Computed values

Crystal  Space group  Case  Functional  Remark  Result  experiment
MgCd2S3  Imm2  (010) surface, 12.2 Å film  PET-OMAD-S (machine-learned potential)  -  surface energy 0.44 J/m²  -
Ga3Al2As4P  Cm, no. 8  -  PET-OMAD-S (machine-learned potential)  -  volume 22.3 Å³ per atom  -
ReRuB4  P-6m2, no. 187  point defect Va_B× (site 1 of 2), 24-atom cell, chemical potentials of the pure elements  DFT-PBEsol  -  defect formation energy 2.44 eV  -
Ge5SiC2  P3m1, no. 156  point defect Ga_Ge (next to 3 Ge and 1 Si), 1 in every 20 substituted  PET-OMAD-S (machine-learned potential)  -  substitution energy -0.14 eV  -
strontium disilicide (SrSi2)  R-3m, no. 166  (11-20) facet, 5.8-Å-thick slab  DFT-PBE  doubtful: it includes the strain energy of another functional's geometry  surface energy 0.82 J/m²  -
TiZrCN  P4mm, no. 99  -  DFT (r2SCAN)  -  density of states within about 0.4 eV of the Fermi level 0.240 states/eV per atom  -
fluorite-type Al2Cu  -  (110) facet, 12.2-Å-thick slab  PBE+D4  doubtful: it includes the strain energy of another functional's geometry  surface energy 1.67 J/m²  -
Li5GaN2Te  P4/mmm, no. 123  point defect Sb_Te, 1 in every 4 substituted  PBE+D3  doubtful: the moment doesn't fit the electron count, so bands are partly filled on this k-mesh  net spin moment of the cell 0.852 μB; largest spin moment on one atom 0.246 μB  -
WSSe  R3m, no. 160  freestanding sheet, number of layers: 2  DFT (r2SCAN)  doubtful  ionization potential 4.44 eV  -
NbMoN2  P-6m2, no. 187  (11-20) facet, 7.2-Å-thick slab  PET-OMAD-S (machine-learned potential)  -  surface energy 2.41 J/m²  -
FePtNi  P3m1, no. 156  -  SevenNet-l3i5 (machine-learned potential)  -  shear modulus (Hill average) 56.41 GPa; Young's modulus (Hill average) 154.7 GPa; elastic constant C11 305.1 GPa; elastic constant C12 168.5 GPa; elastic constant C13 122.9 GPa; elastic constant C33 358.4 GPa  -
Al2TeSe  -  freestanding sheet  hybrid DFT (HSE06)  -  calculated widest gap near the Fermi level 2.414 eV; calculated gap between filled and empty levels 2.414 eV  -
Li5Sn2  R-3m, no. 166  (0001) facet, 19.8-Å-thick slab  PBE+SOC  -  density of states within about 0.2 eV of the Fermi level 0.354 states/eV per atom  -
Ga2AlAsSb2  P3m1, no. 156  point defect Va_Al×, 24-atom cell, chemical potentials of the pure elements  revPBE  doubtful: it includes the strain energy of another functional's geometry  defect formation energy 1.83 eV  -
Ti2CoNiSi8  Cmmm  neutral Si interstitial, 24-atom cell  DFT (LDA)  -  density of states within about 0.4 eV of the Fermi level 0.334 states/eV per atom  -
Pb3SnS4  P4/mmm, no. 123  point defect In_Sn, 1 in every 4 substituted  DFT-PBEsol  -  substitution energy 0.27 eV  -
rock-salt tin telluride  Fm-3m, no. 225  -  r²SCAN+rVV10  -  volume 31.7 Å³ per atom  volume = 31.45 Å³/atom (diffraction)
Sc4Pd3PtSb4  P-43m, no. 215  -  DFT (r2SCAN)  doubtful: the gap is so narrow that the bands may be inverted  hole mass (harmonic mean over directions) 0.253 m_e  -
TiMoN2  P-3m1, no. 164  -  PET-OMAD-S (machine-learned potential)  -  energy of formation -1.16 eV per atom  -
h-magnesium oxide  P6_3/mmc, no. 194  (11-20) facet, 8.8-Å-thick slab  rigid-ion Morse (force field)  -  surface energy 1.17 J/m²  MgO (Fm-3m): mean surface energy = 1 J/m² (298 K)
tetragonal double perovskite Sr2GaSbO6  -  (100) facet, 11.0-Å-thick slab  r²SCAN+D3(BJ)  doubtful: it includes the strain energy of another functional's geometry  surface energy 1.62 J/m²  -
MgCdZn2O4  Amm2, no. 38  (010) facet, 8.0-Å-thick slab  DFT (r2SCAN)  -  work function 5.08 eV  -
Cd2SSe  P4/nmm, no. 129  (100) facet, 4.0-Å-thick slab  DFT (LDA)  doubtful: it includes the strain energy of another functional's geometry  surface energy 0.54 J/m²  -
SrCaMg2O8  P-1, no. 2  -  DFT-PBEsol  -  mean distance from Sr to its 6 nearest neighbours 2.511 Å  -